First-principles data

r²SCAN gives a randomly substituted solid solution of Cu1.5P0.5O in Pn-3m (remark: The cell didn't keep the structure that is given, since its atoms moved up to 2.7 Å from their sites and it was strained by 6%, so its values are those of a distorted form) a volume per atom of 13.6 Å³/atom.
r²SCAN gives a randomly substituted solid solution of RuSi0.233Al0.767 in Pm-3m a volume per atom of 13.0 Å³/atom.
r²SCAN gives a random alloy of Y0.5Sn0.5MgCu4 in F-43m a volume per atom of 14.9 Å³/atom.
r²SCAN gives a randomly substituted solid solution of Al0.733Ru0.267As in F-43m a volume per atom of 22.3 Å³/atom.
r²SCAN gives a random alloy of Zr0.75Ti0.25Si in Pnma a volume per atom of 17.0 Å³/atom.
r²SCAN gives Hf8C4N in R-3m a volume per atom of 15.0 Å³/atom.
r²SCAN+rVV10 gives C16H16Ag2F6N2O6S4 in P-1 a volume per atom of 10.9 Å³/atom.
r²SCAN predicts that a randomly substituted solid solution of Ir0.746Pd0.254 in Fm-3m has a volume per atom of 14.3 Å³/atom.
r²SCAN predicts that a randomly substituted solid solution of Li0.5Ag0.5TaO3 in R3c has a volume per atom of 11.6 Å³/atom.
r²SCAN+rVV10 predicts that RbPaI6 in C2/m has a volume per atom of 47.0 Å³/atom.
As measured, PdS (P42/m) has a volume of 17.07 Å³/atom (diffraction). r²SCAN gives vysotskite (PdS) in P42/m a volume per atom of 17.4 Å³/atom.
r²SCAN predicts that a randomly substituted solid solution of BaY0.5La1.5PdO5 in P4/mbm has a volume per atom of 15.2 Å³/atom.
r²SCAN gives a randomly substituted solid solution of PdTe0.75Bi0.25 in P6_3/mmc a volume per atom of 22.0 Å³/atom.
r²SCAN+rVV10 gives a randomly substituted solid solution of Cd0.875Pb0.125S in P6_3mc (remark: The cell didn't keep the structure that is given, since its atoms moved up to 1.0 Å from their sites, so its values are those of a distorted form) a volume per atom of 25.7 Å³/atom.
r²SCAN+U predicts that a randomly substituted solid solution of SrV0.25Ge0.75O3 in Pm-3m has a volume per atom of 11.1 Å³/atom.
r²SCAN gives Sc2HfAl in P4/mmm a volume per atom of 21.1 Å³/atom.
In experiments on Fe2N (P-31m), the volume is 9.75 Å³/atom (diffraction). r²SCAN gives epsilon-Fe2N in P-31m a volume per atom of 10.1 Å³/atom.
r²SCAN predicts that PrAsSe in P4/nmm has a volume per atom of 24.7 Å³/atom.
r²SCAN predicts that a randomly substituted solid solution of Y3Ru0.5Rh0.5 in Pnma has a volume per atom of 27.1 Å³/atom.
r²SCAN+rVV10 gives NaUBr4 in C2/m a volume per atom of 33.4 Å³/atom.
r²SCAN+rVV10 gives a randomly substituted solid solution of Sn0.625Rh0.375S in Pnma a volume per atom of 20.1 Å³/atom.
Experiment gives Ba2BS6 (P21/c) a volume of 25.32 Å³/atom (296 K, diffraction). r²SCAN+rVV10 gives Ba2BS6 in P21/c a volume per atom of 25.1 Å³/atom.
r²SCAN+U predicts that a randomly substituted solid solution of Y2MoMnO7 in Fd-3m has a volume per atom of 12.0 Å³/atom.
r²SCAN+rVV10 gives a randomly substituted solid solution of Pt0.743Po0.257S2 in P-3m1 a volume per atom of 21.0 Å³/atom.